trigonal lanthanum lutetium oxide (space group P3m1) (under biaxial strain of -2% in the (0001) plane) was studied in r²SCAN, where its total energy per atom referenced to zero strain equals 11.40 meV/atom and its avg. in-plane stress (+ = tension) equals -6.087 GPa.

trigonal Cd₂HgS₂Se (space group P3m1) (under biaxial strain of +0.8% in the (0001) plane) was studied in r²SCAN, where its total energy per atom referenced to zero strain equals 0.813 meV/atom and its avg. in-plane stress (+ = tension) equals 0.726 GPa.

Within PBE, orthorhombic ordered In₀.₅Ga₀.₅As (space group Pmmn) (remark: doubtful: it includes the strain energy of another functional's geometry) is found to have a ΔH_f of 0.02 eV atom⁻¹.

Within SevenNet-0 (machine-learned potential), trigonal La₂S₂Te (space group P3̄m1) is found to have a wavenumber of the lowest-lying optical phonon at the Brillouin zone centre (negative if imaginary) of 68.29 cm-1.

Within PBE+D3(BJ), tetragonal ordered Ba₀.₅Sr₀.₅O₁₀ (space group P422) (uniaxial strain ∥ [110]: -1%) is found to have an average strain perpendicular to the loading direction of 0.357 %.

trigonal ordered In₀.₂₅Ga₀.₂₅Sc₀.₅N (space group P3m1) was studied in r²SCAN, where its calculated E_g (direct) equals 1.750 eV.

Within PBE, tetragonal ordered Hf₀.₅Zr₀.₅O₂ (space group I4₁md) is found to have a calculated bandgap energy of 4.31 eV.

hexagonal Ta₂WN₃ (space group P6̄) (uniaxial strain ∥ [0001]: -0.75%) was studied in PBE, where its average strain perpendicular to the loading direction equals 0.209 %.

Within PET-OMat-S (machine-learned potential), trigonal In₃P₂As (space group P3m1) is found to have a V/N of 27.5 Å³ per atom.

Within vdW-DF-cx, tetragonal ordered Mg₀.₆Cd₀.₄O (space group I4/mmm) ((100) plane strained biaxially by +2.4%, remaining dimensions unchanged) (remark: doubtful) is found to have a direction-averaged hole mass m_h (harmonic mean) of 0.743 m₀.

monoclinic ScIn₃Al₂N₆ (space group Cm) was studied in PET-OMat-S (machine-learned potential) (remark: without LO-TO splitting), where its ω_max(Γ) equals 672 cm-1.

Within SevenNet-0 (machine-learned potential), orthorhombic ordered Sn₀.₇₅Ge₀.₂₅O₂ (space group Pmmm) is found to have a ΔH_f of -1.64 eV atom⁻¹.

Within PBEsol, rhombohedral CdSnPAs (space group R3m) (uniaxially strained by -2.4% along [0001], zero transverse strain) is found to have a calculated bandgap energy of 0.00 eV.

thiospinel ZnCo₂S₄ (under biaxial strain of +2.4% in the (110) plane) was studied in PBEsol, where its direction-averaged hole mass m_h (harmonic mean) equals 1.874 m₀, its total energy per atom referenced to zero strain equals 11.32 meV/atom and its avg. in-plane stress (+ = tension) equals 4.983 GPa.

Mg2SnSiN4 (space group I-4) (+1.5% biaxial strain in the (100) plane) was studied in MACE-MPA-0+D3(BJ) (machine-learned potential), where its total energy per atom referenced to zero strain equals 3.044 meV/atom and its avg. in-plane stress (+ = tension) equals 2.608 GPa.

Within WC, rhombohedral Bi₂AlFeO₆ (space group R3) (uniaxial strain ∥ [0001]: +3%) (remark: not the ground state) is found to have a V/N of 12.0 Å³ per atom.

rhombohedral ordered MgS₀.₅Se₀.₅ (space group R3̄m) (under biaxial strain of -1.2% in the (112̄0) plane) was studied in PBEsol+D3(BJ), where its electron effective mass equals 0.30 m₀.

hexagonal Mg₄PBr₅ (space group P6̄2m) was studied in r²SCAN, where its V/N equals 28.2 Å³ per atom.

Within RPBE, tetragonal ordered SrZr₀.₅Ti₀.₅O₃ (space group I4/m) is found to have a calculated bandgap energy of 2.72 eV.

tetragonal Mg₂ZnSSe₂ (space group I4̄m2) was studied in PBEsol0, where its calculated bandgap energy equals 3.61 eV.

Within PET-OMat-S (machine-learned potential), tetragonal ordered Hf₀.₂₅Zr₀.₇₅O₂ (space group P4̄m2) (under biaxial strain of +1.5% in the (100) plane) is found to have a V/N of 11.7 Å³ per atom.

Al3P2As (space group P3m1) (-2.4% biaxial strain in the (0001) plane) was studied in PW91, where its calculated E_g (direct) equals 2.388 eV.

trigonal ordered PbGe₂.₅Si₂.₅ (space group P3m1) was studied in PBE, where its ΔH_f equals 0.21 eV atom⁻¹.

Within PBEsol, rhombohedral SrHfC₃N₆ (space group R3) (under +2.25% shear between [0001] and [11̄00]) is found to have a ⟨d_NN⟩ of 1.434 Å, a minimum distance from N to its nearest neighbors of 1.225 Å and a longest center-to-vertex distance in the N coordination polyhedron of 1.233 Å.

Within r²SCAN, orthorhombic LuZnSn (space group Ima2) is found to have a near-Fermi-level density of states (DOS, window half-width ≈ 0.2 eV) of 0.501 states/eV per atom.

Within r²SCAN, orthorhombic ordered Ba₀.₅Sr₀.₅Zr₀.₅Hf₀.₅O₃ (space group Pmmm) is found to have a ΔH_f of -3.60 eV atom⁻¹.

L21 TiCo₂Sn was studied in vdW-DF-C09 (remark: doubtful: the smearing may have much effect on the result), where its magnetic moment equals 0.42 μ_B/atom. Experiment gives it a saturation moment per atom of 0.5275 μB.

Within PBE, trigonal ordered MoSe₀.₅Te₁.₅ (space group P3m1) (under biaxial strain of +1.5% in the (0001) plane) (remark: doubtful) is found to have an electron effective mass of 0.54 m₀.

Within HSE06@PBE, MgCdZn2O4 (space group Amm2) (+1.5% uniaxial strain along [010]) is found to have a calculated bandgap energy of 2.22 eV.

Within SCAN, rhombohedral Zn₃InGaO₆ (space group R3m) is found to have an electron effective mass of 0.17 m₀. In experiments on Zn3InGaO6 (R-3m), the electron mass is 0.2 m_e (Seebeck coefficient against carrier density).

Within vdW-DF-C09, zinc-blende Si₀.₅Ge₀.₅ (at a pressure of 4 GPa) is found to have a G_VRH of 58.21 GPa, a Hill-averaged Young's modulus of 145.2 GPa, a C11 of 151.3 GPa, a C12 of 67.92 GPa and a C44 of 72.81 GPa.

Within SevenNet-l3i5 (machine-learned potential), tetragonal Sr₂ZrNbO₆ (space group P4/mmm) is found to have a V/N of 14.2 Å³ per atom.